## rock salt SSr, strained +3% in shear between [001] and [110]
r²SCANh results
calculated smallest valence-to-conduction band gap at the same k-point: 3.874 eV
observed: unstrained SSr (NaCl structure, Fm-3m): smallest direct gap = 4.83 eV (2 K, at X)

## AgCo$_{2}$Ta in P4/mmm
GGA-PBEsol results
calculated VBM–CBM gap: 0.00 eV

## C$_{2}$Ru in Pmmn
GGA-PBE results
remark: doubtful: it relaxed to a cell whose proportions differ from the given one's by over 8%
ΔH$_{f}$: 0.47 eV atom⁻¹

## wurtzite BeO in P6$_{3}$mc
GGA-PBE results
cell volume per atom: 7.0 Å^3/atom
observed: volume = 6.90 Å³/atom (diffraction)

## Al$_{4}$CuTi in I4/mmm
PET-OMAD-S (machine-learned potential) results
remark: without LO-TO splitting
ω$_{max}$(Γ): 402 cm⁻¹

## Ca2PI in R-3m
GGA-PBEsol results
minimum optical phonon frequency ω$_{min}$ at the Γ point (imaginary modes negative): 70.61 cm⁻¹
direction-averaged lattice contribution to the thermal conductivity at room temperature: 2.488 W m-1 K-1
lattice contribution to the thermal conductivity normal to the c axis at room temperature: 2.886 W m-1 K-1
c-axis phonon thermal conductivity κ$_{ph}$ at room temperature: 1.691 W m-1 K-1
isotopically pure lattice thermal conductivity κ$_{pure}$ at room temperature, averaged over x, y and z: 2.498 W m-1 K-1

## hcp Li in P6$_{3}$/mmc, under uniaxial strain of -1.5% in the [0001] direction
GGA-PBE results
remark: doubtful: the k-mesh, or the interpolation on it, may be too coarse
energy relative to the unstrained structure: 0.841 meV/atom
uniaxial tensile stress (negative in compression): -0.507 GPa

## SnSb in I4mm
GGA-PBEsol results
electron-phonon resistivity at 300 K: 11.6 μΩ cm
observed: SnSb (alloy, R-3m): resistivity = 28 μΩ cm (295 K, four-probe)

## Br$_{3}$Cs$_{4}$I in Im$\bar{3}$m
GGA-PBEsol results
relative permittivity ε$_{r}$ (electronic contribution, averaged over directions): 3.251
mean long-wavelength refractive index: 1.803
Δn (n$_{e}$ − n$_{o}$): 0.000

## MgSe$_{2}$Zn in R$\bar{3}$m
GGA-PBE results
remark: doubtful
relative permittivity ε$_{r}$ (electronic contribution, averaged over directions): 9.111
mean long-wavelength refractive index: 3.018

## AlCu in P4/nmm, using the TiCu cell parameters
GGA-PBEsol results
average distance from each atom to its closest neighbor: 2.553 angstrom
average of the 14 shortest interatomic distances from the Al site: 2.834 angstrom

## AuSb$_{2}$ in Pa$\bar{3}$
GGA-PBEsol results
compression modulus: 87 GPa

## CdS$_{3}$Zn$_{2}$ in I$\bar{4}$m2
GGA-PBE results
calculated VBM–CBM gap: 1.53 eV

## Li$_{3}$Na in Fm$\bar{3}$m
PET-OMAD-S (machine-learned potential) results
cell volume per atom: 24.3 Å^3/atom

## NbW$_{3}$ in P4/mmm
vdW-DF2 results
N(E) within ~0.2 eV of E$_{F}$: 0.417 states/eV per atom
⟨v$_{F}$⟩: 7.382 10⁵ m/s

## 3C-CSi in F$\bar{4}$3m, biaxially strained by -3.6% in the (001) plane
GGA-PBEsol results
compression modulus: 266 GPa
observed: unstrained CSi (β (3C), F-43m): bulk modulus = 225 GPa (298 K, from elastic constants)

## vacancy-ordered double perovskite Rb2PtCl6 in Fm-3m
PET-OMAD-S (machine-learned potential) results
cell volume per atom: 27.1 Å^3/atom
observed: volume = 26.82 Å³/atom (diffraction)

## trigonal CTi$_{2}$ in R$\bar{3}$m
r²SCAN results
cell volume per atom: 13.2 Å^3/atom

## scheelite-type O$_{4}$PbW in I4$_{1}$/a
PET-OMAD-S (machine-learned potential) results
elastic constant C$_{44}$: 21.61 GPa
polycrystalline Poisson's ratio ν (Hill average): 0.352
longitudinal acoustic velocity (polycrystalline average): 3.449 km/s
S-wave velocity of the polycrystalline material: 1.648 km/s
Debye temperature Θ$_{D}$ from the average sound velocity: 224.6 K

## Lu$_{3}$Ni$_{4}$Sb$_{4}$Y in P$\bar{4}$3m
GGA-PBEsol results
calculated VBM–CBM gap: 0.22 eV

## rock-salt NaCl in Fm-3m
PBE0@PBE results
calculated VBM–CBM gap: 7.26 eV
observed: band gap = 8.6 eV (298 K)

## C$_{2}$SiTi in P$\bar{4}$m2, biaxially strained by -0.8% in the (110) plane
GGA-PBEsol results
cell volume per atom: 11.6 Å^3/atom

## InTe in Fm-3m, at 6 GPa
PET-OMAD-S (machine-learned potential) results
longitudinal acoustic velocity (polycrystalline average): 3.762 km/s
S-wave velocity of the polycrystalline material: 1.717 km/s
Debye temperature Θ$_{D}$ from the average sound velocity: 193.9 K
observed: InTe (I4/mcm) at ambient pressure: Debye temperature = 169 K (single crystal, calorimetric, T^3 term of the specific heat)

## cubic perovskite CsF$_{3}$Hg, external pressure of 2.5 GPa
r²SCAN results
electron effective mass m*: 0.35 m_e

## AsB in P$\bar{6}$m2
LDA results
calculated VBM–CBM gap: 0.54 eV
observed: AsB (cubic (zinc blende), F-43m): band gap = 1.82 eV (single crystal, 300 K, UV-visible absorption)

## tetragonal BaO2 in I4/mmm, -1.2% biaxial strain in the (001) plane
SevenNet-0 (machine-learned potential) results
cell volume per atom: 17.1 Å^3/atom
observed: unstrained BaO2 (I4/mmm): volume = 16.52 Å³/atom (diffraction)

## fluorite-type Ga$_{2}$Pt in Fm$\bar{3}$m, biaxially strained by -3% in the (110) plane
GGA-PBEsol results
electron-phonon coupling strength λ: 0.735
300 K electron mean free path: 7.063 nm

## BeCd$_{2}$SeTe$_{2}$ in I$\bar{4}$m2
r²SCAN results
ΔH$_{f}$: -0.55 eV atom⁻¹

## Pd$_{2}$Si$_{2}$Zr in I4/mmm
GGA-PBEsol results
cell volume per atom: 15.6 Å^3/atom

## GaInN$_{2}$ in I$\bar{4}$2d
GGA-PBEsol results
S-wave velocity of the polycrystalline material: 3.369 km/s
Debye temperature Θ$_{D}$ from the average sound velocity: 472.9 K

## Ir, external pressure of 5 GPa
GGA-PBEsol results
cell volume per atom: 13.9 Å^3/atom
observed: Ir (Fm-3m) at ambient pressure: volume = 14.15 Å³/atom (diffraction)

## D022 Al$_{3}$Ti in I4/mmm
GGA-PBEsol results
compression modulus: 111 GPa
observed: bulk modulus = 97 GPa (ultrasonic pulse echo)